First-principles data

Within MACE-MPA-0 (machine-learned potential), La2Rh3Ge [R-3m] is found to have a C44 of 20.98 GPa and a Poisson's ratio νH in the Hill approximation of 0.366. BaCa [Pm-3m] was studied in PBEsol, where its C44 equals 12.56 GPa and its Poisson's ratio νH in the Hill approximation equals 0.296. In₂AlP₂As [P-3m1] was studied in PET-MAD-S 1.6 (machine-learned potential), where its C44 equals 50.19 GPa, its Poisson's ratio νH in the Hill approximation equals 0.274, its longitudinal wave speed cL in a polycrystal equals 5.038 km s⁻¹, its aggregate shear-wave velocity VS equals 2.813 km s⁻¹ and its Debye temperature (elastic) equals 344.6 K. Within PBEsol, Cu3Pt [Pm-3m] is found to have a C44 of 93.60 GPa, a Poisson's ratio νH in the Hill approximation of 0.361, a longitudinal wave speed cL in a polycrystal of 4.680 km s⁻¹, an aggregate shear-wave velocity VS of 2.184 km s⁻¹ and a Debye temperature (elastic) of 317.3 K. ZrAgGa [P-6m2] was studied in PET-OMAD-S (machine-learned potential), where its C44 equals 50.48 GPa, its Poisson's ratio νH in the Hill approximation equals 0.310, its longitudinal wave speed cL in a polycrystal equals 4.511 km s⁻¹, its aggregate shear-wave velocity VS equals 2.367 km s⁻¹ and its Debye temperature (elastic) equals 301.9 K. Within MACE-MPA-0 (machine-learned potential), Ru₃Ni₃Ge₂Si [P-62m] is found to have a C44 of 110.6 GPa, a Poisson's ratio νH in the Hill approximation of 0.329, a longitudinal wave speed cL in a polycrystal of 5.711 km s⁻¹, an aggregate shear-wave velocity VS of 2.881 km s⁻¹ and a Debye temperature (elastic) of 411.9 K. AgInTe2 [I-42d] was studied in PBEsol, where its C44 equals 20.20 GPa, its Poisson's ratio νH in the Hill approximation equals 0.353, its longitudinal wave speed cL in a polycrystal equals 3.257 km s⁻¹, its aggregate shear-wave velocity VS equals 1.552 km s⁻¹ and its Debye temperature (elastic) equals 162.0 K. Measurements on AgInTe2 (I-42d) find a longitudinal speed of sound of 3.125 km/s (polycrystal, 295 K, ultrasonic pulse-echo), a transverse speed of sound of 1.516 km/s (diamond-like, ceramic, ultrasonic resonance interference) and a Debye temperature of 156 K (chalcopyrite, calorimetric, 0 K value, low-temperature specific heat). ZrVNbN3 [P3m1] was studied in MACE-MPA-0 (machine-learned potential), where its C44 equals 128.0 GPa, its Poisson's ratio νH in the Hill approximation equals 0.334, its longitudinal wave speed cL in a polycrystal equals 7.182 km s⁻¹, its aggregate shear-wave velocity VS equals 3.589 km s⁻¹ and its Debye temperature (elastic) equals 544.3 K. Within SevenNet-l3i5 (machine-learned potential), InLuZn [P-62m] is found to have a C44 of 21.38 GPa, a Poisson's ratio νH in the Hill approximation of 0.374, a longitudinal wave speed cL in a polycrystal of 3.141 km s⁻¹, an aggregate shear-wave velocity VS of 1.407 km s⁻¹ and a Debye temperature (elastic) of 169.5 K. BaScSiF [P4/nmm] was studied in PET-MAD-S 1.6 (machine-learned potential), where its C44 equals 21.51 GPa, its Poisson's ratio νH in the Hill approximation equals 0.269, its longitudinal wave speed cL in a polycrystal equals 4.601 km s⁻¹, its aggregate shear-wave velocity VS equals 2.586 km s⁻¹ and its Debye temperature (elastic) equals 291.1 K. Within PBEsol, AgCuHgGeSe4 [I-4] is found to have a C44 of 26.76 GPa, a Poisson's ratio νH in the Hill approximation of 0.362, a longitudinal wave speed cL in a polycrystal of 3.630 km s⁻¹, an aggregate shear-wave velocity VS of 1.688 km s⁻¹ and a Debye temperature (elastic) of 195.7 K. Within PBEsol, TaTiMn₄ [F-43m] is found to have a C44 of 86.34 GPa, a largest single-site spin moment (m_max) of 0.526 Bohr magnetons, a Poisson's ratio νH in the Hill approximation of 0.354, a longitudinal wave speed cL in a polycrystal of 5.686 km s⁻¹, an aggregate shear-wave velocity VS of 2.701 km s⁻¹ and a Debye temperature (elastic) of 390.1 K. SrCaNBr [P-3m1] was studied in PET-OMat-S (machine-learned potential), where its C44 equals 28.02 GPa, its Poisson's ratio νH in the Hill approximation equals 0.236, its longitudinal wave speed cL in a polycrystal equals 4.715 km s⁻¹, its aggregate shear-wave velocity VS equals 2.771 km s⁻¹ and its Debye temperature (elastic) equals 322.1 K. Within PBEsol, MgRhPtAl [F-43m] is found to have a C44 of 100.4 GPa, a polarization-averaged intraband plasma energy of 5.404 eV, a ⟨ρλ⟩ (orientational average) of 13.64 10⁻¹⁶ Ω m², a Poisson's ratio νH in the Hill approximation of 0.352, a longitudinal wave speed cL in a polycrystal of 4.911 km s⁻¹ and an aggregate shear-wave velocity VS of 2.345 km s⁻¹. Within PET-OMat-S (machine-learned potential), HfZrSi [P6₃/mmc] is found to have a C44 of 68.26 GPa, a Poisson's ratio νH in the Hill approximation of 0.304, a longitudinal wave speed cL in a polycrystal of 4.789 km s⁻¹, an aggregate shear-wave velocity VS of 2.541 km s⁻¹ and a Debye temperature (elastic) of 317.9 K. Within PBEsol, ordered In₀.₇₅Al₀.₂₅P₀.₅Sb₀.₅ [P3m1] is found to have a C44 of 19.52 GPa, a Poisson's ratio νH in the Hill approximation of 0.310, an empirically estimated Vickers hardness of 3.514 GPa, a longitudinal wave speed cL in a polycrystal of 4.131 km s⁻¹, an aggregate shear-wave velocity VS of 2.168 km s⁻¹ and a Debye temperature (elastic) of 236.7 K.